Calculated properties

SevenNet-0+D3(BJ) (machine-learned potential) predicts that C42 F28 [#2] (remark: doubtful: it relaxed to a cell whose proportions differ from the given one's by over 8%) has a Hill-averaged shear modulus G_H of 2.74 GPa, a polycrystalline Young's modulus (Hill) of 7.43 GPa and a Poisson's ratio ν_H in the Hill approximation of 0.356. r2SCAN predicts that intermetallic NbSn [#166] has a computed band gap of 0.0 eV. r2SCAN gives Hg2Zn3Te5 [R3m] an electron effective mass of 0.05 m0. HSE06+D3(BJ) gives TaPt3Se6Te2 [P3m1] (remark: doubtful: it includes the strain energy of another functional's geometry) a ΔH_f of -0.5 eV per atom. TM gives the indium zinc vanadium fluoride InZnVF6 [#149] (non-spin-polarized) (remark: doubtful: it includes the strain energy of another functional's geometry) an energy relative to the ferromagnetically initialized configuration of 1247 meV per V atom. r2SCAN predicts that intermetallic NbRh3 [#194] has a C33 of 519.8 GPa, a C44 of 118.5 GPa, a Poisson's ratio ν_H in the Hill approximation of 0.282, a polycrystalline longitudinal sound velocity of 6.311 km/s, an aggregate shear-wave velocity V_S of 3.479 km/s and a Debye temperature derived from elastic moduli of 473.9 K. M08-HX predicts that Hg3 Pb1 S2 Se2 [#25] (Amm2 configuration) has a computed band gap of 3.1 eV. SOGGA11 predicts that Ca3Zn3Cd [Imm2] (remark: doubtful: it includes the strain energy of another functional's geometry) has a ΔH_f of -0.2 eV per atom. TM predicts that intermetallic ZrPdNiAl [#187] has a volume of 16 Å^3/atom. r²SCAN+D3(BJ)-ATM gives Y6P2SbAs3 [Cm] (remark: doubtful: it includes the strain energy of another functional's geometry) a ΔH_f of -1.8 eV per atom. MACE-MPA-0 (machine-learned potential) predicts that antiperovskite Ba3SnO [#221] (uniaxial strain ∥ [001]: +3%) has a volume of 34 Å^3/atom. In the lab, unstrained Ba3SnO (Pm-3m) shows a volume of 32.34 Å³/atom (diffraction). HSE06 predicts that SrIn2O4 [Ama2] (+1.5% biaxial strain in the (001) plane, other dimensions held) has a computed minimum vertical band gap of 2.833 eV. When unstrained SrIn2O4 (tunnel structure, Pnma) is measured, the band gap is 3.6 eV. BEEF-vdW predicts that the hafnium cobalt silicide Hf2CoSi2 [#12] (+3% equibiaxial strain in (001), other strain components zero) has a density of states N(E) averaged over approximately E_F ± 0.2 eV of 0.691 states/eV per atom. HISS+SOC predicts that Ba1 In8 Ni2 Rh4 Sr1 [#10] has a computed band gap of 0.0 eV. PET-OMat-S (machine-learned potential) predicts that Ba2AuCuAs2 [P-6m2] (at 6 GPa) has a volume of 25 Å^3/atom. PBEsol gives MgCdSeTe [R3m] (-1% biaxial strain in the (10-10) plane) a lowest optical phonon frequency at Γ (imaginary shown as negative) of 35.52 cm^-1. rMGGAC gives PbZrP2O8 [C2/m] a computed minimum vertical band gap of 4.945 eV. r2SCAN gives the zirconium nickel palladium phosphide Zr4NiPdP2 [#6] a volume of 17 Å^3/atom. PBEsol predicts that Mo2CoB2 [Immm] has a density of states N(E) averaged over approximately E_F ± 0.2 eV of 0.531 states/eV per atom. r2SCAN predicts that Ag2TiF6 [P-31m] has a ΔH_f of -2.6 eV per atom. r2SCAN gives intermetallic V4MnIr5 [#123] a net magnetization of 0.8 μB/atom. SevenNet-l3i5 (machine-learned potential) gives intermetallic FePtNi [#38] (remark: doubtful: it relaxed to a cell whose proportions differ from the given one's by over 8%) a Hill-averaged shear modulus G_H of 39.43 GPa, a polycrystalline Young's modulus (Hill) of 108.0 GPa, a Poisson's ratio ν_H in the Hill approximation of 0.370, a polycrystalline longitudinal sound velocity of 3.773 km/s, an aggregate shear-wave velocity V_S of 1.714 km/s and a Debye temperature derived from elastic moduli of 246.1 K. LDA gives Hf1 Pt3 Se5 Te3 [#156] a density of states N(E) averaged over approximately E_F ± 0.4 eV of 0.326 states/eV per atom. r²SCAN+D3(BJ) predicts that C10H10Cl2CdN6O2 [#2] has a ΔH_f of -0.3 eV per atom. HSEsol gives intermetallic La4RuAg3 [#25] a computed band gap of 0.0 eV. r2SCAN predicts that CsCl-type LaIn has a density of states N(E) averaged over approximately E_F ± 0.2 eV of 0.468 states/eV per atom, an average Fermi velocity of 4.165 10⁵ m/s, a Hill-averaged shear modulus G_H of 22.14 GPa, a polycrystalline Young's modulus (Hill) of 58.06 GPa, a C11 of 63.13 GPa and a C12 of 45.24 GPa. HSE06 predicts that δ-Ni2Al3 has a volume of 14 Å^3/atom. HSE06 predicts that intermetallic MnNi5 [#189] has a computed band gap of 0.0 eV. PBEsol predicts that intermetallic Mg3Pd4In2 [#164] has a lowest optical phonon frequency at Γ (imaginary shown as negative) of 54.67 cm^-1. WC predicts that the hafnium niobium boride Hf2NbB6 [#191] has a ΔH_f of -1.0 eV per atom. PET-OMAD-S (machine-learned potential) predicts that L12 TiPt3 [#221] (uniaxial strain ∥ [001]: +1%) has a ΔE vs. the undeformed cell of 1.103 meV/atom and a uniaxial normal stress (compression negative) of 2.394 GPa. PBEsol predicts that the barium calcium lanthanum nitride Ba3CaLa2N4 [#6] (under 6 GPa) has a volume of 22 Å^3/atom.